* L12 Ti3Al: DFT-r2SCAN largest atomic magnetic moment 0.45 μ_B, magnetic polarization J 0.00 T, unsigned degree of spin polarisation at EF 0.00 %, lowest energy among non-FM spin configurations, referenced to FM -5 meV per magnetic atom
* orthorhombic Sr2Pb2CuFeO6 [Pnc2]: r²SCAN+U largest atomic magnetic moment 3.86 μ_B, magnetic polarization J 0.00 T, lowest energy among non-FM spin configurations, referenced to FM -216 meV per magnetic atom
* rhombohedral Sb3SiSe6 [R3]: DFT-r2SCAN largest atomic magnetic moment 0.21 μ_B, magnetic polarization J 0.00 T, lowest energy among non-FM spin configurations, referenced to FM -21 meV per magnetic atom
* monoclinic KGdCuO3 [C2/m]: r²SCAN+U largest atomic magnetic moment 6.86 μ_B, magnetic polarization J 0.00 T, lowest energy among non-FM spin configurations, referenced to FM -80 meV per magnetic atom
* triclinic Mn3FeS6 [P1]: DFT-r2SCAN largest atomic magnetic moment 4.23 μ_B, magnetic polarization J 0.06 T, lowest energy among non-FM spin configurations, referenced to FM -70 meV per magnetic atom
* Cr2B [Fddd]: DFT-r2SCAN largest atomic magnetic moment 1.15 μ_B, magnetic polarization J 0.00 T, unsigned degree of spin polarisation at EF 0.00 %, lowest energy among non-FM spin configurations, referenced to FM -11 meV per magnetic atom
* triclinic CrAsS3 [P-1]: r²SCAN+rVV10 (remark: the magnetic order is undecided) largest atomic magnetic moment 2.70 μ_B, magnetic polarization J 0.35 T, lowest energy among non-FM spin configurations, referenced to FM 0.0 meV per magnetic atom
* GdIr [Cmcm]: DFT-r2SCAN (remark: the magnetic order is undecided) largest atomic magnetic moment 7.06 μ_B, magnetic polarization J 0.00 T, unsigned degree of spin polarisation at EF 0.00 %, lowest energy among non-FM spin configurations, referenced to FM -3 meV per magnetic atom
* gupeiite (Fe3Si): DFT-r2SCAN largest atomic magnetic moment 2.65 μ_B, magnetic polarization J 1.72 T, lowest energy among non-FM spin configurations, referenced to FM 80 meV per magnetic atom; vs lab value: ordered moment = 2.2 μB (for Fe), saturation magnetisation = 1.24 T
* triclinic CuMg2V2O8 [P-1]: r²SCAN+U largest atomic magnetic moment 0.69 μ_B, magnetic polarization J 0.00 T, lowest energy among non-FM spin configurations, referenced to FM -5.3 meV per magnetic atom
* rhombohedral GdSbTe3 [R3m]: r²SCAN+rVV10 (remark: the magnetic order is undecided) largest atomic magnetic moment 7.04 μ_B, magnetic polarization J 0.00 T, lowest energy among non-FM spin configurations, referenced to FM -1 meV per magnetic atom
* Ba2YReO6 [Fm-3m]: DFT-r2SCAN (remark: the magnetic order is undecided) largest atomic magnetic moment 0.92 μ_B, magnetic polarization J 0.16 T, unsigned degree of spin polarisation at EF 100 %, lowest energy among non-FM spin configurations, referenced to FM 2 meV per magnetic atom; vs lab value: ordered moment = 0.47 μB (powder, for Re, 6 K, elastic neutron scattering)
* CuNiF6 [R-3]: DFT-r2SCAN largest atomic magnetic moment 1.05 μ_B, magnetic polarization J 0.13 T
* triclinic V2OF5 [P1]: DFT-r2SCAN largest atomic magnetic moment 1.33 μ_B, magnetic polarization J 0.35 T, lowest energy among non-FM spin configurations, referenced to FM 4 meV per magnetic atom
* NiIr3O6 [P2/m]: DFT-r2SCAN largest atomic magnetic moment 1.57 μ_B, magnetic polarization J 0.17 T, unsigned degree of spin polarisation at EF 50 %, lowest energy among non-FM spin configurations, referenced to FM 12 meV per magnetic atom
* monoclinic BaLa8Ir5 [C2/m]: DFT-r2SCAN (remark: the magnetic order is undecided) largest atomic magnetic moment 0.09 μ_B, magnetic polarization J 0.01 T, unsigned degree of spin polarisation at EF 0.00 %